Calculated properties

Task: estimate the DFT (PBE) result for Al2BInN4 (Pm, No. 6).
Answer: density 4.579 g/cm3, nearest-neighbor distance averaged over all atoms 1.764 Å, cell length a 5.044 Å, unit cell dimension b 3.132 Å, c lattice constant 5.412 Å and β angle of the conventional unit cell 91.54 deg

Q: What does r2SCAN meta-GGA give for C8Nb5Ta3 (P3m1, No. 156)?
A: The mean atomic volume is 11.6 A^3/atom.

Task: estimate the r²SCAN+rVV10 result for MoS4Sn (P-6m2, No. 187) (remark: doubtful: the gap is so narrow that the bands may be inverted).
Answer: m_e* 0.56 mₑ

When AlAs (F-43m) is measured, the smallest direct gap is 3.02 eV (at room temperature).
Task: estimate the HSE06@PBE result for wurtzite AlAs.
Answer: computed lowest direct band-gap energy E_dir 2.385 eV

Q: What does Stillinger-Weber (force field) give for Cd5Hg5S2Se8 (Cm, No. 8) (remark: without LO-TO splitting)?
A: The ω_max(Γ) is 348 cm^-1.

Task: estimate the DFT (PBE) result for Ta3W2Ru5 (P2/m) (+2% biaxial strain in the (001) plane).
Answer: cell length a 7.107 Å, unit cell dimension b 3.061 Å, c lattice constant 7.404 Å, density 14.74 g/cm3, nearest-neighbor distance averaged over all atoms 2.643 Å and shortest Ru nearest-neighbour distance 2.614 Å

Task: estimate the r2SCAN meta-GGA result for GeSi15 (Amm2) (+0.5% biaxial strain in the (010) plane) (remark: doubtful).
Answer: m_e* 0.26 mₑ

Task: estimate the DFT (PBEsol) result for AgAl2Co (P4/mmm, No. 123) (FM ordering).
Answer: ΔE_f -0.36 eV atom⁻¹

Task: estimate the PBE+D3(BJ) result for W3MoS3Se5 (P3m1) (-1% uniaxial strain along [11-20]).
Answer: computed bandgap energy 0.39 eV

Q: What does HSE06@PBE give for Ge4SSe3 (Pm, No. 6) (-2.4% biaxial strain parallel to (001))?
A: The computed lowest direct band-gap energy E_dir is 1.142 eV.

Q: What does DFT (PBE) give for NTa (P63/mmc, No. 194) (in the HfN lattice) (remark: doubtful)?
A: The average band velocity magnitude at E_F is 4.966 10⁵ m/s.

Task: estimate the MACE-MPA-0 (machine-learned potential) result for CaInAs (P63/mmc).
Answer: single-crystal elastic constant C11 55.15 GPa, single-crystal elastic constant C12 73.01 GPa, single-crystal elastic constant C13 26.35 GPa, single-crystal elastic constant C33 49.30 GPa and single-crystal elastic constant C44 11.31 GPa

Measurements on unstrained KMgSb (P4/nmm) find a volume of 31.65 Å³/atom (diffraction).
Q: What does DFT (PBE) give for KMgSb (P4/nmm, No. 129) (-2% biaxial strain parallel to (001))?
A: The mean atomic volume is 31.8 A^3/atom.

Q: What does MS2 give for A15 GaNb3?
A: The density of states N(E) averaged over approximately E_F ± 0.2 eV is 1.459 states/eV per atom.

As measured, NaCuO (I4/m) has a volume of 15.31 Å³/atom (diffraction).
Task: estimate the DFT (PBE) result for NaCuO (P4/mmm).
Answer: mean atomic volume 14.9 A^3/atom

Q: What does r2SCAN meta-GGA give for Mo3S8Ta (P-6m2, No. 187) (+1.5% biaxial strain parallel to (0001)) (remark: doubtful)?
A: The density of states N(E) averaged over approximately E_F ± 0.4 eV is 0.168 states/eV per atom.

Q: What does DFT (PBEsol) give for GaAlNP (P3m1) (-1% biaxial strain in the (0001) plane)?
A: The elastic strain energy is 2.521 meV/atom and the average in-plane normal stress (+ tensile, − compressive) is -2.662 GPa.

Task: estimate the HSE06 hybrid DFT result for a 2D sheet of HfSSe.
Answer: CBM depth below vacuum 4.76 eV

Q: What does DFT (PBE) give for NbO6Sr2Ti (P4/mmm, No. 123)?
A: The total density of states (TDOS) at E_F is 0.210 states/eV per atom.

Task: estimate the r2SCAN meta-GGA result for HfO8Si3 (C222, No. 21).
Answer: density 5.498 g/cm3, nearest-neighbor distance averaged over all atoms 1.798 Å, cell length a 5.101 Å, unit cell dimension b 9.012 Å, c lattice constant 5.134 Å and average nearest-neighbor distance at the 6-coordinate Si site 1.810 Å

Q: What does DFT (PBE) give for CoNi2PtSi4 (P21/m, No. 11) (+0.8% biaxial strain parallel to (001))?
A: The computed bandgap energy is 0.00 eV.

Task: estimate the DFT (PBEsol) result for Ba2FeNbO6 (P4/mmm, No. 123) (remark: not the ground state; without LO-TO splitting).
Answer: ω_max(Γ) 601 cm^-1

Task: estimate the r2SCAN meta-GGA result for Ta2NbCN2 (Cm) (Cm order with 67% unlike pairs) (remark: doubtful: it includes the strain energy of another functional's geometry).
Answer: ΔE_f -1.04 eV atom⁻¹

Q: What does MACE-MPA-0 (machine-learned potential) give for cubic perovskite CsF3Pb (+2% biaxial strain parallel to (001)) (remark: without LO-TO splitting)?
A: The ω_max(Γ) is 149 cm^-1.

Q: What does PET-OMat-S (machine-learned potential) give for CGeSi2 (R3m, No. 160) (uniaxially strained by +3% along [0001])?
A: The mean atomic volume is 15.4 A^3/atom.

Task: estimate the DFT-LDA result for rock salt CTa (uniaxial strain ∥ [111]: +2%, transverse dimensions constant).
Answer: density of states N(E) averaged over approximately E_F ± 0.2 eV 0.333 states/eV per atom and average band velocity magnitude at E_F 9.119 10⁵ m/s

Q: What does DFT (PBE) give for O3S6TeW2 (Cmmm, No. 65)?
A: The mean atomic volume is 23.3 A^3/atom.

Q: What does DFT (PBEsol) give for TlAlF4 (P4/mmm) (+1.5% uniaxial strain along [001])?
A: The average Poisson strain is -0.223 %.

Q: What does SevenNet-0 (machine-learned potential) give for AlAsErMn2 (I4mm, No. 107)?
A: The ΔE_f is -0.49 eV atom⁻¹.

Task: estimate the DFT (PBE) result for a 2D sheet of BrGeN.
Answer: mean 2D Young's modulus 147.6 N/m

Q: What does rev-vdW-DF2 give for SeSnTe2Zn2 (P3m1, No. 156)?
A: The density of states N(E) averaged over approximately E_F ± 0.2 eV is 0.161 states/eV per atom.

Task: estimate the DFT-LDA result for Mg3SSe5Zn3 (Cm, No. 8) (+1.5% biaxial strain parallel to (001)).
Answer: computed lowest direct band-gap energy E_dir 1.580 eV